- ZrSiC2 (P63mc): SCAN formation energy -0.1 eV per atom
- tetragonal ordered Ba₀.₅Ca₀.₅TiO₃ (#121): r²SCAN volume 12 Å³ per atom
- orthorhombic ordered GeS₀.₂₅Se₀.₇₅ (#25), under 4.5 GPa: rev-vdW-DF2 calculated band gap 0.0 eV [experimental value: GeS0.25Se0.75 (alloy, Pnma): band gap = 1.27 eV (nanostructure, diffuse reflectance)]
- RbLuAsI (R3m), at 2 GPa: GGA-PBEsol (remark: without LO-TO splitting) highest zone-center phonon frequency 179 cm⁻¹
- CdHgSe2 (P-4m2), +1% biaxial strain in the (001) plane, other dimensions held: SevenNet-l3i5+D3(BJ) (machine-learned potential) lowest optical phonon at the zone centre (negative if imaginary) 26.99 cm⁻¹
- rhombohedral ordered Cd₀.₅Zn₀.₅Se₀.₅Te₀.₅ (#160), -2.4% (101̄0) biaxial strain: PET-OMat-S (machine-learned potential) energy relative to the unstrained cell 8.265 meV/atom, mean in-plane stress, positive in tension -1.895 GPa
- trigonal ordered Ge₁.₅Si₀.₅C (#156): DFT-LDA volume 15 Å³ per atom
- GaAlAsP (Pm), -4.5% uniaxial strain along [010], other dimensions held: optB88-vdW mean electron effective mass 0.30 electron masses
- tetragonal scandium indium nitride (Sc₂InN₃) (#139), uniaxially strained by -2.25% along [001], zero transverse strain: SevenNet-0 (machine-learned potential) lowest optical phonon at the zone centre (negative if imaginary) 141.2 cm⁻¹
- corundum-type In2O3 (R-3c): HSE06+D3(BJ) calculated band gap 2.7 eV [experimental value: optical gap = 3.7 eV (corundum (α))]
- tetragonal ordered Ge₀.₂₅Si₀.₇₅ (#115), +3% (100) biaxial strain: GFN1-xTB (tight binding) volume 24 Å³ per atom
- MnP-type NiSi, uniaxial [010] strain of +0.5%: GFN1-xTB (tight binding) (remark: doubtful: it relaxed to a cell whose proportions differ from the given one's by over 8%) volume 14 Å³ per atom [experimental value: unstrained NiSi (Pnma): volume = 12.09 Å³/atom (diffraction)]
- ZrO2 (P42/nmc), +3% biaxial strain in the (001) plane, other dimensions held: GGA-PBE (remark: without LO-TO splitting) highest zone-center phonon frequency 585 cm⁻¹ [experimental value: unstrained ZrO2 (tetragonal, P42/nmc): highest zone-centre phonon = 648 cm⁻¹ (powder, Raman spectroscopy)]
- monoclinic nickel tin antimonide (Ni₃Sn₂Sb₂) (#12): GGA-PBEsol formation energy -0.3 eV per atom
- Hg2Zn2STe3 (Pm): HSE (remark: doubtful: the step to a band edge, which was taken from another method's bands, may not hold here) calculated band gap 0.0 eV
- tetragonal Mg-Pd-Zn compound Mg₂PdZn (#123): GGA-PBE lowest optical phonon at the zone centre (negative if imaginary) 125.5 cm⁻¹
- Ti5Nb2N7 (C2/m), C2/m order with 33% unlike pairs: GGA-PBE formation energy -1.5 eV per atom
- α-Si3N4 (P31c), -1% biaxial strain in the (0001) plane: MACE-MPA-0 (machine-learned potential) volume 10 Å³ per atom [experimental value: unstrained Si3N4 (P31c): volume = 10.49 Å³/atom (diffraction)]
- orthorhombic silver iron manganese oxide (AgFeMnO₄) (#62): r²SCAN net magnetic moment 1.1 μB per atom
- hexagonal cadmium sulfide (CdS) (#194), under 3 GPa: PBE0 calculated smallest direct gap 2.189 eV [experimental value: CdS (wurtzite, P63mc) at ambient pressure: band gap = 2.45 eV (direct)]
- orthorhombic gallium oxide (Ga₂O₃) (#60): GGA-PBEsol mean electron effective mass 0.20 electron masses [experimental value: Ga2O3 (β, C2/m): electron mass = 0.28 m_e (single crystal, approximate)]
- trigonal Cd₂AsBr (#156): MACE-MPA-0+D3(BJ) (machine-learned potential) volume 31 Å³ per atom
- rhombohedral ordered Ta₀.₈Nb₀.₂C (#166), uniaxial [0001] strain of -1%: TPSS density of states within about 0.2 eV of the Fermi level 0.350 states/eV per atom
- monoclinic lead tungsten oxide (Pb₂WO₅) (#12): LAK formation energy -2.1 eV per atom